First-principles data

| compound | symmetry | case | functional | remark | result | measured |
|---|---|---|---|---|---|---|
| Sn2NF4Cl | Pmmm | - | PBE+D3(BJ) | - | volume per atom 21.1 A^3/atom | - |
| ordered Na<sub>0.5</sub>Li<sub>0.5</sub>Ta<sub>0.5</sub>Nb<sub>0.5</sub>O<sub>3</sub> | R3 | - | GGA-PBEsol | - | formation energy from the elements -2.68 eV/atom | - |
| TiTa8AlC6 | P-6m2 | +1.2% biaxial strain in the (0001) plane | GGA-PBEsol | - | volume per atom 13.0 A^3/atom | - |
| NiCuAl | Cm | +2.4% strain applied along the [001] axis | GGA-PBE | - | volume per atom 12.4 A^3/atom | - |
| ordered Sr<sub>0.5</sub>Ca<sub>0.5</sub>O | P4/mmm | - | MACE-MPA-0 (machine-learned potential) | - | volume per atom 15.9 A^3/atom | - |
| fct CoPt | - | antiferromagnetic order between adjacent (100) planes | rSCAN | doubtful: it includes the strain energy of another functional's geometry | total energy with respect to the ferromagnetically initialised solution 63.38 meV per Co atom | - |
| ordered InSe<sub>0.5</sub>S<sub>0.5</sub> | - | 2D sheet, isotropic in-plane strain of +1.2% | GGA-PBEsol | - | average nearest-neighbor distance 2.586 Å; thickness t measured between outermost atomic centres 5.195 Å; shortest In–neighbor distance in the first coordination shell 2.544 Å; largest In–ligand distance in the first coordination shell 2.770 Å | - |
| CoNiSi<sub>4</sub> | C2/m | -3.6% strain along the [100] axis, no transverse cell relaxation | PET-OMat-S (machine-learned potential) | - | E<sub>strain</sub> 13.68 meV/atom; stress along the uniaxial loading direction (positive for tension) -10.13 GPa | - |
| ordered Ge<sub>2.5</sub>Si<sub>0.5</sub>N<sub>4</sub> | R-3m | -1.2% strain applied along the [1-100] axis | PET-OMAD-S+D3(BJ) (machine-learned potential) | - | E<sub>strain</sub> 2.036 meV/atom; stress along the uniaxial loading direction (positive for tension) -5.484 GPa | - |
| BaTiO3 | Amm2 | - | revPBE | doubtful: it includes the strain energy of another functional's geometry | energy relative to the Pm-3m phase -20.31 meV/atom | - |
| SiP | - | 2D sheet, keeping the GeP lattice | r2SCAN+D3(BJ) | - | ionisation energy 5.97 eV | - |
| RuRhAl<sub>2</sub> | P2/m | P2/m ordering | GGA-PBE | - | density of electronic states g(E) within roughly 0.4 eV on either side of the Fermi level 0.379 states/eV per atom; relative energy vs. Pm ordering 2.768 meV/atom | - |
| CdZnTe2 | P3m1 | - | DFT-LDA | - | calculated minimum vertical band gap 0.607 eV | - |
| Nb<sub>4</sub>CN<sub>3</sub> | Cmmm | [001], [100] shear strain component = +1.5% | r²SCAN | - | average nearest-neighbor distance 2.173 Å; shortest N–neighbor distance in the first coordination shell 2.204 Å; largest N–ligand distance in the first coordination shell 2.313 Å | - |
| ordered AlP<sub>0.5</sub>Sb<sub>0.5</sub> | R3m | +2% equibiaxial strain in (0001), other strain components zero | r2SCAN+rVV10 | - | E<sub>strain</sub> 9.817 meV/atom; mean biaxial stress (tension positive) 3.096 GPa | - |
| ordered Ba<sub>0.2</sub>Sr<sub>0.8</sub>MnO<sub>3</sub> | R-3m | - | r²SCAN | - | largest single-site spin moment (m<sub>max</sub>) 2.920 μ_B | - |
| InNa3Se2 | Pmmm | - | DFT-LDA | doubtful: the k-mesh, or the interpolation on it, may be too coarse | volume per atom 29.1 A^3/atom | - |
| cubic CsGeI<sub>3</sub> | - | - | PET-OMAD-S (machine-learned potential) | - | volume per atom 39.7 A^3/atom | CsGeI3 (R3m): volume 42.79 Å³/atom (293 K, diffraction) |
| ordered MoSe<sub>1.5</sub>Te<sub>0.5</sub> | P3m1 | (0001) biaxial strain, ε = +1.5% | r²SCAN | - | electron effective mass 0.71 m_e | - |
| Ru<sub>2</sub>PtNi | P3m1 | - | optB88-vdW | doubtful: the k-mesh, or the interpolation on it, may be too coarse | density of electronic states g(E) within roughly 0.2 eV on either side of the Fermi level 1.336 states/eV per atom | - |
| ZrMoN<sub>2</sub> | R-3m | - | SevenNet-l3i5 (machine-learned potential) | - | bulk modulus B<sub>0</sub> 271 GPa | - |
| Ni<sub>4</sub>CuSn<sub>5</sub> | P4/m | - | GGA-PBEsol | - | density of electronic states g(E) within roughly 0.2 eV on either side of the Fermi level 0.552 states/eV per atom | - |
| InBN<sub>2</sub> | P3m1 | - | GGA-PBEsol | - | hole eff. mass (directional harmonic avg.) 0.282 m_e | - |
| Sr2TiMoO6 | I4/m | - | r²SCAN | - | density of electronic states g(E) within roughly 0.2 eV on either side of the Fermi level 0.318 states/eV per atom; spin polarization near the Fermi level 68.80 %; largest single-site spin moment (m<sub>max</sub>) 0.895 μ_B | - |
| CuGeSb<sub>2</sub>S<sub>5</sub> | P3m1 | - | rev-vdW-DF2 | - | theoretical density 4.815 g cm⁻³; average nearest-neighbor distance 2.614 Å; unit cell dimension a 3.795 Å; unit-cell parameter c 14.93 Å; mean radius of the first coordination shell around the sulfur site 2.677 Å | - |
| InB<sub>2</sub>N<sub>2</sub>P | Imm2 | - | PET-OMAD-S (machine-learned potential) | - | formation energy from the elements -0.51 eV/atom | - |
| Li<sub>4</sub>Cr<sub>3</sub>NiO<sub>8</sub> | R-3m | - | WC | not the ground state; doubtful | density of electronic states g(E) within roughly 0.4 eV on either side of the Fermi level 0.299 states/eV per atom; spin polarization near the Fermi level 97.63 % | - |
| VHfS<sub>2</sub>Se<sub>2</sub> | - | 2D sheet, +1% uniaxial strain along the shortest lattice vector | PW91 | doubtful | work function φ 5.44 eV | - |
| RbBe2BO3F2 | R32 | -1% uniaxial strain along [0001] | GGA-PBEsol | - | volume per atom 12.5 A^3/atom | unstrained RbBe2BO3F2 (R32): volume 12.53 Å³/atom (293 K, diffraction) |
| HfSi5N8 | R-3m | - | GFN1-xTB (tight binding) | - | C13 130.1 GPa; C33 430.0 GPa; C44 143.4 GPa; Hill-averaged Poisson ratio 0.220; longitudinal sound velocity v<sub>l</sub> (polycrystalline) 8.877 km s⁻¹; S-wave velocity of the polycrystalline material 5.316 km s⁻¹ | - |
| ordered Sn<sub>0.25</sub>Ge<sub>0.5</sub>Si<sub>0.25</sub>O<sub>2</sub> | Pmmm | - | GGA-PBE | without LO-TO splitting | highest Γ-point phonon frequency 832 cm^-1 | - |
| ordered WS<sub>0.5</sub>Se<sub>1.5</sub> | P3m1 | - | HSE06@PBE | - | calculated E<sub>gap</sub> 1.22 eV | - |